Calculated properties

crystal; symmetry; functional; atomic volume [Å³ per atom]; observed
indium monoselenide (InSe); R-3m; rev-vdW-DF2; 32.5; -
ZnCeCsS3; Cmcm; DFT-r2SCAN; 29.5; -
CsTlZrF8; C2/c; DFT-HSE06; 14.5; -
Al2Pd7IrCa2; Pmmm; revTPSS; 15.7; -
Ni2CoB3; Cmcm; DFT-r2SCAN; 7.8; -
KLa3Te4; R-3m; r²SCAN+rVV10; 35.9; -
Sn12IrCs3; Fm-3; r²SCAN+rVV10; 39.1; -
HgK2SiTe4; I-42m; r²SCAN+rVV10; 32.5; -
Zr2Ge2PS; P4mm; DFT-r2SCAN; 17.9; -
Ni14Ca2B; P42/mnm; DFT-r2SCAN; 12.3; -
Nb6Mg3O11; P-3m1; r²SCAN0; 11.6; volume 11.80 Å³/atom (diffraction)
Al7Zr2Ba2; P-3m1; DFT-r2SCAN; 29.3; -
Hg4Pd5Y; I4/mmm; DFT-r2SCAN; 19.2; -
Sb2(SeO6)(SO4)2; R-3; r²SCAN+rVV10; 11.5; -
sodium lanthanum titanate (NaLaTi2O6); C2/m; DFT-r2SCAN; 11.6; -
Rb2Ba2HfNb2O10; Cmcm; DFT-r2SCAN; 15.4; -